DFT results

| compound | space group | theory | remark | calculated band-gap energy [eV] | expt. |
|---|---|---|---|---|---|
| NaAu(IO<sub>3</sub>)<sub>4</sub> | C2, monoclinic | hybrid DFT (HSE06) | - | 3.75 | NaAu(IO3)4 (P1): band gap 2.6 eV |
| Hg<sub>2</sub>ScTaO<sub>6</sub> | R-3, rhombohedral | r2SCAN+rVV10 | - | 1.90 | - |
| KNaSc<sub>2</sub>O<sub>4</sub> | R-3m, rhombohedral | evGW0 | - | 6.97 | - |
| Li<sub>2</sub>BaI<sub>4</sub> | I422, tetragonal | hybrid DFT (HSE06) | - | 4.60 | - |
| Ti<sub>2</sub>Ta<sub>2</sub>Hg<sub>2</sub>C<sub>3</sub> | P-3m1, trigonal | hybrid DFT (HSE06) | - | 0.00 | - |
| KBaBiO<sub>4</sub> | I4mm, tetragonal | DD-r2SCANH with spin-orbit coupling | - | 3.37 | - |
| ZrAgAu | Cmcm | r2SCAN+rVV10 | - | 0.00 | - |
| PtB<sub>2</sub>S<sub>2</sub> | P2<sub>1</sub>/c, monoclinic | DFT (r2SCAN) | - | 0.00 | - |
| Er2NiSn6 | Cmmm | DFT (r2SCAN) | 4f levels left out | 0.00 | - |
| antifluorite Na<sub>2</sub>O | - | hybrid DFT (HSE06) | - | 3.50 | - |
| KHCO2 | Cmcm | DD-r2SCANH | - | 9.14 | - |
| K<sub>4</sub>NaAlS<sub>4</sub> | I222, orthorhombic | hybrid DFT (HSE06) | - | 3.78 | - |
| CuSi<sub>2</sub>P<sub>3</sub> | Imm2, orthorhombic | r2SCAN+rVV10 | - | 0.00 | - |
| Na<sub>4</sub>(O<sub>2</sub>)(OH)<sub>2</sub> | Cm, monoclinic | hybrid DFT (HSE06) | - | 3.92 | - |
| double perovskite Ba2ScNbO6 | Fm-3m | DFT (r2SCAN) | - | 3.20 | - |
| CaPtH4 | I4/mcm | hybrid DFT (HSE06) | - | 2.94 | - |
| monoclinic RbTaO<sub>3</sub> | C2/m, monoclinic | hybrid DFT (HSE06) | - | 5.17 | - |
| CsLa<sub>2</sub>H<sub>2</sub>S<sub>2</sub> | P-3m1, trigonal | DFT (r2SCAN) | - | 0.00 | - |
| RbTa<sub>2</sub>PS<sub>2</sub> | P6<sub>3</sub>/mmc, hexagonal | r2SCAN+rVV10 | - | 0.00 | - |
| PbAsO<sub>3</sub>Cl | P-3, trigonal | HSE06+D3 | - | 3.77 | - |
| Ag3I2Cl | Cmcm | r2SCAN+rVV10 | - | 1.32 | - |
| Cs₃LuAs₂ | No. 72 | hybrid DFT (HSE06) | - | 1.29 | - |
| double perovskite Ca<sub>2</sub>AlTaO<sub>6</sub> | - | DD-r2SCANH with spin-orbit coupling | - | 6.90 | - |
| PbSiF6 | R-3 | DFT (r2SCAN) | - | 6.71 | - |